1. KScHf2O6 [Amm2], at 15 GPa: PBE hole mass (harmonic mean over directions) 1.651 m_e
2. CsKMgSe$_{2}$ [P$\bar{4}$m2], pressurized to 1.5 GPa: LDA volume 30.8 Å³/atom
3. Zn$_{2}$Hg$_{2}$S$_{3}$Se [R3m]: Stillinger-Weber (force field) shear modulus (Hill average) 28.18 GPa, Young's modulus (Hill average) 75.49 GPa, elastic constant C11 118.8 GPa, elastic constant C12 57.67 GPa, elastic constant C13 56.71 GPa, elastic constant C33 125.8 GPa
4. O3-lithium nickel oxide, (0001)-plane biaxial strain: +1.6%: PBEsol computed band gap 0.00 eV; vs lab value: unstrained LiNiO2 (R-3m): band gap 0.4 eV (powder)
5. Zn$_{4}$Bi$_{2}$S [P4/mmm]: MACE-MPA-0 (machine-learned potential) formation energy 0.20 eV/atom
6. ZnGeN2 [R3m]: PBE+D3(BJ) shear modulus (Hill average) 74.93 GPa, Young's modulus (Hill average) 193.6 GPa, elastic constant C11 270.2 GPa, elastic constant C12 114.3 GPa, elastic constant C13 78.30 GPa, elastic constant C33 311.3 GPa
7. LiLaAg$_{2}$ [P4/mmm], +1.6% uniaxial deformation along [110]: PBEsol density of states within about 0.2 eV of the Fermi level 0.635 states/eV per atom, mean Fermi velocity 5.258 10⁵ m/s
8. Y3Sc2InN6 [Cm], -1% biaxial strain in the (001) plane: PBEsol volume 12.8 Å³/atom